1. SrRhZn2Ga (P4/mmm): r²SCAN cell volume per atom 21.9 Å³/atom
2. Pb2In3PaSe6 (C2/m, no. 12): r²SCAN+rVV10 cell volume per atom 29.5 Å³/atom
3. Ce2RuAl (P63cm): r²SCAN cell volume per atom 21.7 Å³/atom
4. MoNiSi (P21/m): r²SCAN cell volume per atom 12.6 Å³/atom
5. Na4Cr2O8·3H2O (Fdd2, no. 43): r²SCAN cell volume per atom 11.0 Å³/atom
6. ZrRh7 (Fm-3m, no. 225): r²SCAN cell volume per atom 14.4 Å³/atom
7. Th2Co7 (P63/mmc): r²SCAN cell volume per atom 14.7 Å³/atom; vs measured: volume = 14.98 Å³/atom (diffraction)
8. K6NbP4 (P63mc): r²SCAN+rVV10 cell volume per atom 32.1 Å³/atom
9. Ti2MnB2 (P4/mbm, no. 127): r²SCAN cell volume per atom 10.3 Å³/atom
10. KTlUI6 (P-31c, no. 163): r²SCAN+U cell volume per atom 49.8 Å³/atom
11. VNi4Al5 (P4/mmm, no. 123): r²SCAN cell volume per atom 12.3 Å³/atom
12. ordered MgIn4.5Ga0.5 (P4/mmm, no. 123): r²SCAN cell volume per atom 24.3 Å³/atom
13. Sc3ZrSb4 (Cmmm): r²SCAN+rVV10 cell volume per atom 24.9 Å³/atom
14. ScIr3B3 (P63/m, no. 176): r²SCAN cell volume per atom 12.2 Å³/atom
15. Ag3Bi2SnTe6 (C2/m, no. 12): r²SCAN+rVV10 cell volume per atom 28.4 Å³/atom
16. TbCu2Ge2 (I4/mmm, no. 139): r²SCAN cell volume per atom 16.7 Å³/atom
17. Ni3(PO4)(P2O7) (P21/c, no. 14): r²SCAN+U cell volume per atom 11.5 Å³/atom
18. CsK2Ho(PO4)2 (P-3m1): r²SCAN cell volume per atom 15.7 Å³/atom; vs measured: volume = 16.04 Å³/atom (293 K, diffraction)
19. CuNbO3Cl (P-1, no. 2): r²SCAN+U cell volume per atom 14.5 Å³/atom
20. Hf4GaSb (P4/mcc, no. 124): r²SCAN cell volume per atom 20.7 Å³/atom
21. Li2MgGeSe4 (Pmn21): r²SCAN cell volume per atom 24.3 Å³/atom
22. KNaTcBr6 (P-31c): r²SCAN+rVV10 cell volume per atom 32.4 Å³/atom
23. Ra3IrO6 (C2/m, no. 12): r²SCAN cell volume per atom 17.9 Å³/atom
24. Rh2IrAl3 (P4/mmm, no. 123): r²SCAN cell volume per atom 13.3 Å³/atom